When CsAgCl2 (P4/nmm) is calculated with HSEsol, the volume is 30 Å³/atom. Experiment gives CsAgCl2 (Cmcm) a volume of 29.84 Å³/atom (diffraction).

We ran r²SCAN on HgRh2SnSe4 (P2/m, No. 10) and found that its volume is 21 Å³/atom.

When CuNiRh2Te2 (P-4m2, No. 115) is calculated with r²SCAN, the volume is 16 Å³/atom.

When GdZnI5 (Cc, No. 9) is calculated with r2SCAN+rVV10, the volume is 40 Å³/atom.

When BaPtSb (P63/mmc, No. 194) is calculated with r²SCAN, the volume is 30 Å³/atom.

When tetragonal Rb2KScF6 is calculated with r²SCAN, the volume is 18 Å³/atom. Experiment gives Rb2KScF6 (I4/m) a volume of 18.27 Å³/atom (240 K, diffraction).

When Sr2CdBr6 (R-3m, No. 166) is calculated with r²SCAN, the volume is 36 Å³/atom.

We ran r2SCAN+rVV10 on antifluorite K2ReCl6 (Fm-3m) and found that its volume is 26 Å³/atom. As measured, K2ReCl6 (Fm-3m) has a volume of 26.64 Å³/atom (diffraction).

When KAuBi (P63/mmc) is calculated with HSE06, the volume is 35 Å³/atom.

We ran r²SCAN on tetragonal strontium hafnate (I4/mcm, No. 140) and found that its volume is 14 Å³/atom.

We ran r²SCAN on CoNi2B3 (Cmcm, No. 63) and found that its volume is 8 Å³/atom.

When NaInSe2 (I-42d) is calculated with HSE06, the volume is 31 Å³/atom. When NaInSe2 (R-3m) is measured, the volume is 23.79 Å³/atom (diffraction).

When Li2CrO3 (C2/c) is calculated with r²SCAN, the volume is 8 Å³/atom.

We ran r²SCAN on CeRuCu (P4/nmm, No. 129) and found that its volume is 18 Å³/atom.

We ran r²SCAN on CuTaS2 (P63/mmc, No. 194) and found that its volume is 15 Å³/atom.

We ran r2SCAN+rVV10 on Cs2I3 (P-3m1, No. 164) and found that its volume is 59 Å³/atom.